wurtzite GaP in P6<sub>3</sub>mc
functional: PBE0@PBE
theoretical smallest direct gap: 2.856 eV
observed: GaP (wurtzite, P63mc): band gap = 2.13 eV (nanostructure, 4 K)

ordered ZnS<sub>0.75</sub>Se<sub>0.25</sub> in R-3m, under an applied pressure of 1.5 GPa
functional: WC
volume: 16.2 Å³/atom

InK<sub>2</sub>O<sub>2</sub>Se<sub>2</sub>Tl in Pmm2, +3.6% [100]/[001] shear strain
functional: DFT (PBEsol)
density of states within about 0.4 eV of the Fermi level: 0.193 states/eV per atom
energy relative to the unstrained cell: -0.319 meV/atom
shear stress: -0.047 GPa

NbTe<sub>4</sub>W, ultrathin sheet, uniaxial ε = +3% along the shortest lattice translation
functional: DFT (LDA)
remark: doubtful
energy relative to the unstrained cell: 7.114 meV/atom

ordered PbSnSTe<sub>0.5</sub>Se<sub>0.5</sub> in Pmm2, +3% biaxial strain parallel to (001), zero out-of-plane strain
functional: DFT (PBE)
mean distance to the nearest neighbour: 2.940 Å
shortest distance from Se to its first shell of neighbours: 3.063 Å
longest distance from Se to its first shell of neighbours: 3.185 Å

CoMoRhTa in Pmmm, under an applied pressure of 7.5 GPa
functional: r²SCAN+rVV10
density of states within about 0.2 eV of the Fermi level: 0.775 states/eV per atom
mean Fermi velocity: 5.246 10⁵ m/s

Mg2Cd3STe4 in Cm
functional: SCAN
remark: doubtful: it includes the strain energy of another functional's geometry
formation energy: -0.75 eV/atom

rutile O<sub>2</sub>W in P4<sub>2</sub>/mnm, under an applied pressure of 2.5 GPa
functional: DFT (PBEsol)
lattice constant a: 4.955 Å
lattice constant c: 2.668 Å
density: 10.94 g/cm³
mean distance to the nearest neighbour: 1.962 Å
mean distance from the W site to its 6 nearest neighbours: 2.013 Å
observed: O2W (P21/c) at ambient pressure: density = 10.8 g/cm³

orthorhombic MgN<sub>2</sub>Si, -1% [100] uniaxial strain
functional: DFT (PBE)
volume: 10.8 Å³/atom

GaIn<sub>2</sub>O<sub>6</sub>Y in R3, +2% strain along the [1-100] axis, no transverse cell relaxation
functional: DFT (PBE)
energy relative to the unstrained cell: 3.957 meV/atom
uniaxial stress, positive in tension: 4.893 GPa

HfIn<sub>2</sub>MgSe<sub>4</sub> in P-3m1
functional: DFT (PBEsol)
density of states within about 0.2 eV of the Fermi level: 0.461 states/eV per atom

cubic perovskite NbO<sub>3</sub>Sr in Pm-3m, -1.5% [110] uniaxial strain
functional: DFT (PBE)
lowest optical phonon at the zone centre (negative if imaginary): 77.19 cm⁻¹

BaGa<sub>2</sub>H<sub>2</sub> in P-3m1, -3% [0001] uniaxial strain
functional: PET-MAD-S 1.6 (machine-learned potential)
volume: 17.2 Å³/atom
observed: unstrained BaGa2H2 (P-3m1): volume = 17.40 Å³/atom (diffraction)

AlPt in R-3m
functional: DFT (PBE)
density of states within about 0.2 eV of the Fermi level: 0.272 states/eV per atom
mean Fermi velocity: 9.654 10⁵ m/s

InS, ultrathin sheet
functional: PBE0@PBE
electron affinity: 3.07 eV

rutile O<sub>2</sub>Sn in P4<sub>2</sub>/mnm, under biaxial strain of -1.6% in the (001) plane
functional: DFT (PBEsol)
lowest optical phonon at the zone centre (negative if imaginary): 85.00 cm⁻¹

CoMnNbSc in P4mm, constrained to the ScVMnCo lattice
functional: DFT (PBEsol)
mean distance to the nearest neighbour: 2.531 Å
mean distance from the Nb site to its 8 nearest neighbours: 2.518 Å

SZr in P6<sub>3</sub>/mmc, constrained to the TiS lattice
functional: LDA (VWN)
density of states within about 0.2 eV of the Fermi level: 0.398 states/eV per atom
mean Fermi velocity: 4.560 10⁵ m/s

S<sub>3</sub>Sb<sub>2</sub>, ultrathin sheet
functional: WC
theoretical band gap: 0.62 eV

Ni6InPb in Pmm2
functional: DFT (PBE)
lattice constant a: 4.274 Å
lattice constant b: 5.381 Å
lattice constant c: 4.642 Å

CdZnSSe in P3m1
functional: vdW-DF
formation energy: -0.82 eV/atom

AlCo<sub>2</sub>Ti in P4/mmm
functional: MACE-MPA-0 (machine-learned potential)
formation energy: -0.55 eV/atom
observed: AlCo2Ti (Fm-3m): formation enthalpy = -220 kJ/mol (powder, 298 K, high-temperature direct synthesis calorimetry)

O<sub>2</sub>Si in C2
functional: revPBE+D3(BJ)
hole mass (harmonic mean over directions): 4.561 m_e

In2STe2, sheet
functional: DFT (PBE)
remark: doubtful
work function: 5.57 eV

ordered CuGa<sub>0.5</sub>Al<sub>0.5</sub>Te<sub>2</sub> in I-4
functional: PET-OMat-S (machine-learned potential)
formation energy: -0.31 eV/atom

CrMo<sub>3</sub>N<sub>4</sub> in P2/m
functional: SevenNet-0 (machine-learned potential)
bulk modulus: 345 GPa

AsBiMnSr in I4/mmm
functional: DFT (PBE)
formation energy: -0.57 eV/atom

Cd<sub>5</sub>O<sub>6</sub>Zn in P2/m
functional: DFT (PBE)
volume: 13.1 Å³/atom

MgN<sub>2</sub>Sn in R3m
functional: DFT (PBE)
lattice constant a: 3.439 Å
lattice constant c: 16.97 Å
density: 4.902 g/cm³
mean distance to the nearest neighbour: 2.066 Å
shortest distance from Sn to its first shell of neighbours: 2.010 Å
longest distance from Sn to its first shell of neighbours: 2.161 Å

ordered Mg<sub>0.25</sub>Cd<sub>0.25</sub>Zn<sub>0.5</sub>Se in Pm
functional: HSE06@PBE
theoretical band gap: 1.97 eV

O<sub>6</sub>PbSrTi<sub>2</sub> in I-42m, under biaxial strain of +1% in the (001) plane
functional: DFT (PBEsol)
volume: 12.1 Å³/atom

OP<sub>2</sub>V<sub>4</sub> in P-6m2
functional: PET-OMat-S (machine-learned potential)
lowest optical phonon at the zone centre (negative if imaginary): 109.1 cm⁻¹